Within r2SCAN, hexagonal TiVN₂ in No. 194 is found to have a formation energy of -1.52 eV atom⁻¹.
Within r2SCAN, hexagonal HfMn₆Sn₄As₂ in No. 191 is found to have a largest atomic magnetic moment of 3.63 Bohr magnetons, a net magnetization of 0.00 T, a magnitude of the spin polarisation of the Fermi-level density of states of 0.0 % and an energy advantage of parallel spin alignment over the best alternative arrangement of -44 meV per magnetic atom.
Ag2GeS3 in Cmc21 was studied in a switching path (energies and Berry phases in r2SCAN), where its ideal switching field equals 32.0 MV/cm.
Within r2SCAN, tetragonal ordered CsI₀.₅Cl₀.₅O₂ in No. 123 (no spin) is found to have a mass density of 4.99 g/cm^3 and a cohesive energy of 2.94 eV atom⁻¹.
chalcopyrite GaSb₀.₅As₀.₅ was studied in an optimally tuned hybrid (PBE-based, with a spin-orbit correction), where its offset of the lowest direct gap above the band gap, calculated with the optimally tuned hybrid equals 0.00 eV.
tetragonal Y₂VO₄(PO₄) in No. 119 was studied in r2SCAN+U, where its formation energy equals -3.30 eV atom⁻¹.
Mn2Pd5Ge in P4/mmm was studied in PBE, where its largest atomic magnetic moment equals 4.13 Bohr magnetons, its net magnetization equals 0.01 T, its magnitude of the spin polarisation of the Fermi-level density of states equals 16 % and its energy advantage of parallel spin alignment over the best alternative arrangement equals -20 meV per magnetic atom.
Ti4N5 in I4/m was studied in PBE, where its net magnetic moment μ equals 0.00 μB/atom.
Within HSE06, trigonal BaOs₂O₆ in No. 162 is found to have a theoretical electronic band gap of 2.16 eV.
Within r2SCAN+rVV10, RbCuTe4 in P212121 is found to have a net magnetic moment μ of 0.00 μB/atom.
Within r2SCAN+U+rVV10, layered LiVO₂ in No. 166 is found to have a theoretical electronic band gap of 1.04 eV.
monoclinic CoFeF₆ in No. 14 was studied in HSE06, where its net magnetic moment μ equals 0.00 μB/atom.
monoclinic CsAs₃F₁₀ in No. 4 was studied in r2SCAN, where its net magnetic moment μ equals 0.00 μB/atom.
triclinic (C₂H₆SBr)₂(TeBr₆) in No. 2 was studied in r2SCAN+D4, where its formation energy equals -0.23 eV atom⁻¹.
When CuWO4 (P-1) is measured, the optical gap is 2.3 eV (from a fit that assumes an indirect gap, at room temperature, by optical absorption, on a single crystal). triclinic CuWO₄ (element: Cu) was studied in PBEsol+U+V (U and V by linear response), where its PBEsol+U+V band gap equals 3.03 eV.
Li5Pt2H12 in R-3m was studied in r2SCAN, where its V/N equals 9.2 Å³/atom.
Within r2SCAN+U+rVV10, monoclinic KTiCl₃ in No. 12 is found to have a transport spin polarization for the optimal current direction of 0.0 %, a maximum altermagnetic splitting ΔE_max of 0.00 eV and a mean altermagnetic spin-splitting energy ⟨ΔE⟩ of 0.000 eV.
hexagonal KHgP in No. 187 was studied in r2SCAN, where its V/N equals 28.0 Å³/atom.
hexagonal CsHgAs in No. 194 was studied in r2SCAN+rVV10, where its elastic shear modulus equals 17 GPa and its Young's modulus equals 44 GPa.
Within r2SCAN+rVV10, rhombohedral Ti₂SbTe₂ in No. 166 is found to have a theoretical electronic band gap of 0.00 eV.
cubic TiRh₂Zn in No. 225 was studied in r2SCAN, where its V/N equals 13.8 Å³/atom.
tetragonal CsBaAs in No. 129 was studied in r2SCAN, where its formation energy equals -0.96 eV atom⁻¹.
rhombohedral ordered NiSb₁.₅As₁.₅ in No. 148 was studied in r2SCAN, where its net magnetic moment μ equals 0.00 μB/atom.
orthorhombic RbMnZrF₇ in No. 63 was studied in r2SCAN+U, where its mass density equals 3.99 g/cm^3 and its signed distance to the hull of all other phases (positive above) equals -7 meV/atom.